First-principles data

[DFT (PBEsol)] AlLuH₆ [R3̄m, rhombohedral]: average volume per atom = 7.8 Å³ per atom
[PET-MAD-S 1.6 (machine-learned potential)] C₁₃H₁₁Br₂N₂Sb [Cm, monoclinic], pressurized to 8 GPa: average volume per atom = 9.3 Å³ per atom [measured: C13H11Br2N2Sb (Cm) at ambient pressure: volume = 12.23 Å³/atom (120 K, diffraction)]